Calculated properties

Cd23Th6 [Fm-3m] by r2SCAN → bulk modulus 72 GPa
Cd2MgTe4Zn [I-4] by HSE06 → computed least direct gap 2.06 eV
Mg7NiO8 [P4/mmm] by r2SCAN+U, Reuss's bound at 300 K → Reuss bulk modulus at 300 K by r2SCAN+U 163.0 GPa
Bi2O2S [Pnnm] by AMSET without the carriers' screening of phonons (r2SCAN's bands fitted to HSE06's, with spin-orbit coupling) → share of polar phonons in the pure crystal's scattering of electrons at 600 K 99 %, ratio of the best axis's peak power factor with electrons at 600 K by AMSET to the worst axis's at that doping 3.0, peak power factor with electrons at 600 K by AMSET along the best axis 3.6 μW/(cm K²), conductivity with 10¹⁹ electrons per cm³ at 600 K by AMSET 60 S/cm, mobility with 10¹⁹ electrons per cm³ at 600 K by AMSET 37 cm²/(V s)
chalcopyrite CuGaSe2 [I-42d] by r2SCAN+rVV10 → volume 21.5 Å³ per atom; vs experiment: volume 21.76 Å³/atom (293 K, diffraction)
Zr3Tc2Ga [P-3m1] by r2SCAN, with independent particles → film's extinction coefficient k at 365 nm 3.65, film's refractive index n at 365 nm 3.38
MgN2Ti [R-3m] by r2SCAN with independent particles and HSE06's gap → spread of the onset of absorption between polarisations 0.50 eV, electronic permittivity by independent particles 8.68
chalcopyrite CdGeP2 [I-42d], (110) surface by r2SCAN → ionization energy 5.60 eV
BeSe2Zn [I-42d] by r2SCAN → lattice thermal conductivity along a at 300 K by the Boltzmann equation in r2SCAN 17.72 W/(m K), lattice thermal conductivity along b at 300 K by the Boltzmann equation in r2SCAN 17.72 W/(m K), lattice thermal conductivity along c at 300 K by the Boltzmann equation in r2SCAN 18.11 W/(m K), free path beyond which half of the heat is carried at 300 K by the Boltzmann equation in r2SCAN 171.6 nm, mean lattice thermal conductivity with one isotope of each element at 300 K by the Boltzmann equation in r2SCAN 19.12 W/(m K), share of the heat-carrying phonons' scattering that is by four-phonon collisions at 300 K by the Boltzmann equation in r2SCAN 7.9 %
AgGaMgSe3 [Cc] by an optimally tuned hybrid with spin-orbit coupling → computed band gap 2.40 eV
Mn6Ni16Si7 [Fm-3m] by r2SCAN → largest atomic moment 3.91 μB, magnetisation 0.00 T, size of the spin polarisation at Fermi level 0.00 %, lead of parallel spins over the best other order -36 meV per magnetic atom
MgPd5Te [P4/mmm], (112) surface by r2SCAN → surface energy 1.13 J/m²
C5MoTi4 [R-3m] by r2SCAN → formation energy -0.80 eV per atom
ThAsSe [P4/nmm] by r2SCAN, for the best-conducting or the mean polarisation (remark: above a zero of ε1 at 1.87 eV that is too damped to count) → energy of the lowest plasmon for the best-conducting or the mean polarisation 17.34 eV
YCrB4 [Pbam], (010) surface by r2SCAN → work function 4.20 eV
SrGa2Te4 [Cccm], (131) surface by r2SCAN+rVV10 → surface energy 0.42 J/m²
GaAl2Sb3 [Cc], gap: HSE06, wavelength: 1550, thickness: 500 by an independent-particle absorption spectrum (r2SCAN, shifted to HSE06's gap) → computed height of the onset of absorption above the band gap 0.27 eV, refractive index at 1550 nm 3.37, birefringence at 1550 nm 0.006
O6Sc2Te [P212121] by DD-RSH-CAM with spin-orbit coupling → computed excess of the least direct gap over the band gap by DD-RSH-CAM 0.02 eV
La3PdRh [P21/c] by r2SCAN → mean ε2 of the transitions between bands from 800 to 2500 nm 42.4, mean absorption of a small sphere in water from 700 to 1350 nm 5.7 μm² per μm³, mean absorption of a small sphere in water from 400 to 700 nm 18.0 μm² per μm³
Ta3AlB8 [P6/mmm] by r2SCAN → shear modulus 166 GPa, Young's modulus 411 GPa
SnTe3Tl2 [Pnma], (001) surface by r2SCAN (remark: perhaps lowered by a distortion) → surface energy 0.17 J/m²
K4O12W3Zn [P212121], (001) surface by r2SCAN → surface energy 0.13 J/m²
Cd5SeS4 [Cmc21], wavelength: 850, thickness: 600, diameter: 5, bias: 1.2, gap: HSE06, bands: hse06 by a photodiode's simulation (drift-diffusion, with HSE06's gap and carriers and r2SCAN+rVV10's spectrum) → quantum efficiency at 850 nm 0.00 %, bandwidth-efficiency product 0.00 GHz
BiLiO3 [Pccn], (110) surface by r2SCAN → surface energy 0.94 J/m²